Simulation summary

| formula | space group | case | functional | remark | highest zone-center phonon frequency [cm⁻¹] | measured |
|---|---|---|---|---|---|---|
| orthorhombic GaCu6Sb | Pmm2 | - | AM05 | without LO-TO splitting | 243 | - |
| hexagonal CuNiCo4 | P-6 | - | DFT (LDA) | without LO-TO splitting | 316 | - |
| rhombohedral CoBaS2O8 | R-3 | - | MACE-MPA-0 (machine-learned potential) | without LO-TO splitting | 1077 | - |
| gray As | - | uniaxial strain ε = +2% along [1-100] | vdW-DF3-opt2 | without LO-TO splitting | 238 | unstrained As (A7, R-3m): highest zone-centre phonon 257 cm⁻¹ (A1g mode, approximate, Raman spectroscopy) |
| PtAu4Cu3 | Pmmm | - | PET-OMat-S (machine-learned potential) | without LO-TO splitting | 178 | - |
| HfPdPtAl | F-43m | - | HISS | without LO-TO splitting | 237 | - |
| tetragonal WTaB | P4/mbm | - | DFT-r2SCAN | without LO-TO splitting | 586 | - |
| cubic Sc2CaO4 | Fd-3m | - | MACE-MPA-0+D3(BJ) (machine-learned potential) | without LO-TO splitting | 607 | - |
| Cu2ZnTiSe4 | I-42m | - | SevenNet-0 (machine-learned potential) | without LO-TO splitting | 290 | - |
| monoclinic C2H2Cl4 | P21/c | 1 GPa | rVV10 | without LO-TO splitting | 3032 | - |
| hexagonal Sn3Ni2Au | P63/mmc | - | SevenNet-0 (machine-learned potential) | without LO-TO splitting | 200 | - |
| monoclinic Ir5Ge | C2/m | - | PET-MAD-S 1.6 (machine-learned potential) | without LO-TO splitting | 201 | - |
| rhombohedral ordered Ge0.5Sn0.5S0.5Te0.5 | R3m | - | SevenNet-l3i5 (machine-learned potential) | without LO-TO splitting | 235 | - |
| tetragonal AgNiTi4 | P4/mmm | - | DFT-PBEsol | without LO-TO splitting | 318 | - |
| tetragonal Al4Ni5Ge | P4/mmm | - | DFT-r2SCAN | without LO-TO splitting | 380 | - |
| K3AlF6 | R-3 | - | DFT-PBEsol | without LO-TO splitting | 561 | - |
| Hf2ZrSn2Se10 | P-3m1 | - | PET-MAD-S 1.6+D3(BJ) (machine-learned potential) | without LO-TO splitting | 266 | - |
| rhombohedral SnLa2SrO6 | R-3 | - | DFT-PBEsol | without LO-TO splitting | 604 | - |
| BaAgNaSe2 | Cmme | - | DFT-PBEsol | without LO-TO splitting | 322 | - |
| triclinic ordered Cs0.5Rb1.5Cd2OTe2 | P1 | - | SevenNet-l3i5 (machine-learned potential) | without LO-TO splitting | 514 | - |
| trigonal BiMgNaI6 | P312 | - | MACE-MPA-0 (machine-learned potential) | without LO-TO splitting | 187 | - |
| tetragonal Ga4AlAu3Sr2 | P-4m2 | - | SevenNet-l3i5 (machine-learned potential) | without LO-TO splitting | 225 | - |
| monoclinic Zn3Cd2Mg2S7 | Cm | - | MACE-MPA-0 (machine-learned potential) | without LO-TO splitting | 359 | - |
| tetragonal PtLaPO | P4/nmm | - | MACE-MPA-0 (machine-learned potential) | doubtful: it relaxed to a cell whose proportions differ from the given one's by over 8%; without LO-TO splitting | 417 | - |
| Sr3CoPtO6 | R-3c | - | PET-OMat-S (machine-learned potential) | without LO-TO splitting | 611 | - |
| tetragonal SnCuAu2Te4 | I-42m | - | PET-MAD-S 1.6 (machine-learned potential) | without LO-TO splitting | 172 | - |
| tetragonal InHfMg2 | P4/mmm | - | DFT-HSE06 | without LO-TO splitting | 273 | - |
| tetragonal AlCu2BSe4 | I-4 | - | DFT-PBEsol | without LO-TO splitting | 549 | - |
| tetragonal Ru2BaSiP | I4mm | - | DFT-PBEsol | without LO-TO splitting | 393 | - |
| Pd5Pt | P-62m | - | MACE-MPA-0 (machine-learned potential) | without LO-TO splitting | 189 | - |
| Mg2GeO4 | C2/m | - | DFT-PBEsol | without LO-TO splitting | 721 | Mg2GeO4 (Fd-3m): highest zone-centre phonon 777 cm⁻¹ (powder, Raman) |
| monoclinic C6H8Br2N2Ni | P2/c | - | rVV10 | without LO-TO splitting | 3222 | - |